Computed values

| compound | space group | system | functional | remark | result | lab value |
|---|---|---|---|---|---|---|
| HfZrMoN3 | I4mm | - | MACE-MPA-0 (machine-learned potential) | - | Voigt–Reuss–Hill shear modulus 108.1 GPa; isotropic Young's modulus in the Voigt–Reuss–Hill (VRH) scheme 288.4 GPa; elastic constant C11 453.2 GPa; elastic constant C12 249.5 GPa; elastic constant C13 190.5 GPa; elastic constant C33 439.9 GPa | - |
| NaLaMoO5 | P4/nmm | - | AM05 | doubtful | direction-averaged hole mass m_h (harmonic mean) 2.164 m0 | - |
| TaW | Cmmm | -3% strain applied along the [010] axis | EAM (force field) | - | elastic strain energy 13.67 meV/atom; uniaxial stress (tension positive) -8.527 GPa | - |
| beta-SnSe | Cmcm | - | rev-vdW-DF2 | - | formation energy from the elements -0.47 eV per atom | formation enthalpy = -94.5 kJ/mol (β, 298 K) |
| NiIr | Imma | - | MACE-MPA-0 (machine-learned potential) | - | B_0 283 GPa | - |
| Ni3Cu5 | P2/m | - | SevenNet-0 (machine-learned potential) | - | lowest zone-center optical phonon frequency (negative if imaginary) 64.34 cm⁻¹ | - |
| YScInN3 | I4mm | +2% (100) biaxial strain | GW (G0W0 from PBEsol) | - | calculated band gap 1.32 eV | - |
| ZrS2 | - | sheet, -0.75% in-plane biaxial strain | GGA-PBEsol | - | lowest zone-center optical phonon frequency (negative if imaginary) 158.9 cm⁻¹ | - |
| MgCd2ZnSe4 | R3m | - | SevenNet-0 (machine-learned potential) | - | elastic constant C44 14.17 GPa; Poisson's ratio (Voigt–Reuss–Hill average) 0.343; polycrystalline longitudinal elastic wave velocity v_l 3.814 km/s; shear sound speed (polycrystalline) 1.867 km/s; Θ_D (elastic) 206.6 K | - |
| Mn2FeCo | P4/mmm | - | MEAM (force field) | - | elastic constant C44 97.06 GPa; Poisson's ratio (Voigt–Reuss–Hill average) 0.355 | - |
| SnCd6SeTe6 | Cm | - | GGA-PBE | - | electronic density of states near the Fermi level (within about 0.4 eV) 0.190 states/eV per atom | - |
| NiFe | P-6m2 | -2.4% strain applied along the [1-100] axis | DFT-LDA | - | net magnetization 1.44 μB/atom | unstrained NiFe (alloy, Fm-3m): saturation moment per atom = 1.64 μB (magnetic induction) |
| ordered VS1.5Te0.5 | P3m1 | - | optB88-vdW | - | net magnetization 0.21 μB/atom | - |
| Li2Zn2PAs | R3m | +3.6% (0001) biaxial strain | GGA-PBE | - | length of lattice vector a 4.295 Å; cell parameter along the c axis 20.01 Å; density 3.903 g/cc; ⟨d_NN⟩ 2.519 Å; minimum first-shell distance around Zn 2.455 Å; maximum distance from Zn to its first-shell neighbors 3.015 Å | - |
| SnSe2 | P6_3/mmc | - | r2SCAN+rVV10 | - | cell volume per atom 25.0 Å³ per atom | SnSe2 (P-3m1): volume = 25.73 Å³/atom (diffraction) |
| ordered In0.25Al0.75P | Amm2 | with the lattice vectors of InAl3As4 | PBEsol0 | - | calculated E_g^dir 2.786 eV | - |
| LiBiTiSnO6 | R3 | +2.25% strain applied along the [11-20] axis | GGA-PBE | - | calculated E_g^dir 2.322 eV | - |
| Ga4ScAlN6 | Cm | -1.2% uniaxial strain along [001] | GGA-PBE | - | calculated band gap 2.27 eV | - |
| ZrSn4S10 | P-3m1 | -1.6% (0001) biaxial strain | PBE+D3(BJ) | - | calculated E_g^dir 1.326 eV | - |
| LaRu3Pb2 | P6/mmm | 1.5 GPa | GGA-PBE | - | electronic density of states near the Fermi level (within about 0.2 eV) 1.064 states/eV per atom; DOS spin polarization near E_F -15.39 %; largest on-site spin moment 0.265 μ_B | - |
| wurtzite MgTe | - | -1% (0001) biaxial strain | revPBE | - | direction-averaged hole mass m_h (harmonic mean) 0.530 m0; elastic strain energy 0.565 meV/atom; ⟨σ_∥⟩ (tension positive) -0.541 GPa | - |
| LaNbO3 | Pm-3m | - | SevenNet-l3i5 (machine-learned potential) | - | lowest zone-center optical phonon frequency (negative if imaginary) -61.67 cm⁻¹ | - |
| FeRu | R-3m | - | AM05 | not the ground state | calculated band gap 0.00 eV | - |
| In4AlP2Sb3 | Imm2 | -0.5% (001) biaxial strain | r²SCAN | - | elastic strain energy 0.364 meV/atom; ⟨σ_∥⟩ (tension positive) -0.390 GPa | - |
| YSc3InN5 | R3m | +2.4% (0001) biaxial strain | GGA-PBEsol | - | elastic strain energy 17.87 meV/atom; ⟨σ_∥⟩ (tension positive) 9.679 GPa | - |
| forsterite (Mg2SiO4) | Pnma | -1.6% uniaxial strain along [100] | r²SCAN | - | m_e* 0.43 m0 | - |
| La2RuInO6 | I4/m | - | GGA-PBEsol | - | net magnetization 0.10 μB/atom | - |
| α-Sn | Fd-3m | - | AM05 | without LO-TO splitting | highest phonon wavenumber at q = 0 (without LO–TO splitting) 183 cm⁻¹ | Sn (alpha (diamond cubic), Fd-3m): highest zone-centre phonon = 196.7 cm⁻¹ (film, 300 K, Raman mapping) |
| TaVO5 | Pmm2 | - | GLLB-SC | - | calculated band gap 2.19 eV | - |
| MgTiO3 | R3m | - | MACE-MPA-0 (machine-learned potential) | - | cell volume per atom 12.1 Å³ per atom | MgTiO3 (R-3): volume = 10.25 Å³/atom (diffraction) |
| Li6MnCl8 | Fm-3m | - | PET-OMat-S (machine-learned potential) | without LO-TO splitting | highest phonon wavenumber at q = 0 (without LO–TO splitting) 378 cm⁻¹ | - |
| GeBi2Te4 | - | sheet, +0.5% biaxial strain in its plane | HSE | doubtful | E_vac − E_CBM 4.16 eV | - |